Calculated properties

Calculations on a sheet of NbSeTe in P-3m1 (5 layers) with r²SCAN yield a density of states within about 0.2 eV of the Fermi energy of 0.939 states/eV per atom.
With GGA-PBEsol, we obtain for ordered In$_{0.25}$Al$_{0.75}$As in Amm2 a theoretical E$_{gap}$ of 1.12 eV.
Calculations on AuCuAl$_4$ in I422 with PET-OMat-S (machine-learned potential) (remark: without LO-TO splitting) yield a top zone-centre optical mode of 277 cm^-1.
With PET-OMat-S (machine-learned potential), we obtain for RhCoAl$_2$ in P4/mmm a volume of 12.6 Å^3/atom.
With GGA-PBE, we obtain for ordered KCl$_{0.5}$Br$_{0.5}$(11$\bar{2}$0) surface in R$\bar{3}$m (8.8 Å thin film) a VBM depth below vacuum of 5.58 eV.
Calculations on Sc$_2$AlN$_3$(0 0 1) surface in Immm (4.6 Å thin film) with GGA-PBE yield a surface energy σ of 2.91 J m⁻².
Calculations on In$_2$AlAs$_3$(11$\bar{2}$0) surface in P3m1 (6.3 Å thin film) with HSE06@PBE yield a VBM depth below vacuum of 5.43 eV.
With GGA-PBEsol, we obtain for HfZrTi$_2$O$_8$ in P422 (remark: doubtful) a reciprocal of the direction-averaged inverse hole effective mass of 2.590 m_e.
Calculations on NbW$_2$CN$_2$ in Cm with optB88-vdW yield a density of states within about 0.4 eV of the Fermi energy of 0.275 states/eV per atom.
Calculations on phosphorus incorporated on the oxygen sublattice ($\mathrm{P_{O}}$) in rutile TiO$_2$ in P4$_2$/mnm (sublattice concentration 1/16) with GGA-PBE yield a theoretical largest spacing between adjacent energy levels near the Fermi level of 0.625 eV and a theoretical gap between the highest occupied and lowest unoccupied levels of 0.625 eV. When undoped TiO2 (rutile, P42/mnm) is measured, the band gap is 3.05 eV (approximate).
Calculations on B$_{12}$AsP in R3m with HSE06@PBE yield a theoretical largest spacing between adjacent energy levels near the Fermi level of 3.302 eV and a theoretical gap between the highest occupied and lowest unoccupied levels of 3.302 eV.
With PET-MAD-S 1.6 (machine-learned potential), we obtain for Ge2SnN4 in I-42d a polycrystalline shear modulus in the Voigt-Reuss-Hill approximation of 82.73 GPa, a polycrystalline Young's modulus (Hill) of 213.6 GPa, a c$_{11}$ of 249.0 GPa, a c$_{12}$ of 138.7 GPa, a c$_{13}$ of 141.4 GPa and a c$_{33}$ of 200.2 GPa.
With GGA-PBEsol, we obtain for OsRuB$_4$(1 1 0) surface in Pmm2 (7.3 Å thin film) an average nearest-neighbor distance of 1.890 Å, a slab thickness d between the centres of the outermost atoms of 5.615 Å and a shortest interatomic distance d$_{min}$ of 1.746 Å.
Calculations on zinc blende InN(1 1 0) surface (3.5 Å thin film) with GGA-PBEsol yield a VBM depth below vacuum of 5.49 eV.
With r2SCAN+rVV10, we obtain for a 2D sheet of PbZnO$_2$ in P4mm (4 monolayers) an average nearest-neighbor distance of 2.081 Å, a vertical height h between the lowest and highest atoms of 14.68 Å and an average interlayer spacing of 4.351 Å.
Calculations on Hg$_2$In in I4/mmm with GGA-PBEsol (remark: without LO-TO splitting) yield a top zone-centre optical mode of 77 cm^-1.
With GGA-PBEsol, we obtain for ReSTe(0 0 1) surface in F$\bar{4}$3m (5.0 Å thin film) a surface energy σ of 0.67 J m⁻².
Calculations on 1T-TiTe2 in P-3m1 with r2SCAN+D3(BJ) yield a volume of 27.0 Å^3/atom. In the lab, it shows a volume of 26.76 Å³/atom (diffraction).
With GGA-PBE, we obtain for cadmium incorporated on the indium sublattice ($\mathrm{Cd_{In}}$) in HgInGaTe$_4$ in I$\bar{4}$ (sublattice concentration 1/5) an energy of substitution of 0.58 eV.
With rev-vdW-DF2, we obtain for Ga$_3$AlN$_3$P in Cm (remark: doubtful: the gap is so narrow that the bands may be crossed or inverted) a theoretical E$_{gap}$ of 0.03 eV.
With PET-MAD-S 1.6 (machine-learned potential), we obtain for CdZrN$_2$ in R$\bar{3}$m a polycrystalline shear modulus in the Voigt-Reuss-Hill approximation of 80.56 GPa, a polycrystalline Young's modulus (Hill) of 210.4 GPa, a c$_{11}$ of 375.8 GPa, a c$_{12}$ of 115.4 GPa, a c$_{13}$ of 95.73 GPa and a c$_{33}$ of 281.4 GPa.
With PET-OMat-S (machine-learned potential), we obtain for Au$_3$Y$_3$SeS$_5$ in R3 (remark: doubtful: the cell and its end members may not have kept one structure) an alloy formation enthalpy from the P3m1 parent compounds AuYS$_2$ and AuYSe$_2$ of -14.51 meV/atom.
With GGA-PBEsol, we obtain for phosphorus incorporated on the oxygen sublattice ($\mathrm{P_{O}}$) (next to 1 Ge, 1 Si and 1 Ti) in SnGeTiSiO$_8$ in Imm2 (sublattice concentration 1/24) a net magnetic moment of the simulation cell (spin only) of 1 μ_B and a largest single-site spin moment (m$_{max}$) of 0.355 μ_B.
With SCAN, we obtain for Li$_3$Bi(0001) surface in P6$_3$/mmc (16.9 Å thin film) a conduction band minimum below the vacuum level of 2.24 eV.
With r²SCAN, we obtain for the (11-20) surface of alpha-GeTe in R3m (16.9 Å film) a VBM depth below vacuum of 4.91 eV.
With PW91, we obtain for GeSn$_2$SiO$_8$ in Pmmm (remark: doubtful: it includes the strain energy of another functional's geometry) an alloy formation enthalpy from the Pmmm parent compounds GeSi$_3$O$_8$ and GeSn$_3$O$_8$ of 57.34 meV/atom.
With rev-vdW-DF2, we obtain for a neutral native aluminum interstitial ($\mathrm{Al_{i}}$) in Zr$_4$Al$_2$CN in P$\bar{3}$m1 (periodic cell with 32 atoms) a density of states within about 0.4 eV of the Fermi energy of 0.370 states/eV per atom.
Calculations on the (100) surface of SrNi2Ge2 in I4/mmm (6.3 Å film) with GGA-PBEsol yield a density of states within about 0.2 eV of the Fermi energy of 0.500 states/eV per atom.
Calculations on lead incorporated on the gallium sublattice ($\mathrm{Pb_{Ga}}$) (site 4 of 5) in Ga$_5$AlSb$_6$ in P3m1 (sublattice concentration 1/15) with PET-OMat-S (machine-learned potential) yield an energy of substitution of 0.98 eV.
Calculations on a neutral Si vacancy (site 2 of 5) in Si7C in Amm2 (32-atom cell) with r²SCAN yield a density of states within about 0.4 eV of the Fermi energy of 0.150 states/eV per atom.
Calculations on Cu$_3$Al$_2$(0 0 1) surface in C2/m (8.5 Å thin film) with GGA-PBEsol yield a theoretical E$_{gap}$ of 0.00 eV. Experiment gives bulk Cu3Al2 (δ) a band gap of 0 eV (metallic, no gap).
Calculations on chromium incorporated on the tin sublattice ($\mathrm{Cr_{Sn}}$) in HfSnS$_4$ in Imma (sublattice concentration 1/4) with GGA-PBEsol yield a lattice parameter a of 7.172 Å, a b-axis length of 7.212 Å, a lattice parameter c of 10.20 Å, an average bond length at the dopant site (6 nearest neighbors) of 2.385 Å and a relative variation of the volume per atom of -3.846 %.